[vdW-DF] Sb (R-3m): atomic volume = 32.4 Å³/atom; vs measured: Sb (Pm-3m): volume = 31.55 Å³/atom (diffraction)
[MACE-MPA-0 (machine-learned potential)] CoPd (No. 166), under uniaxial strain of -1% in the [0001] direction: atomic volume = 13.4 Å³/atom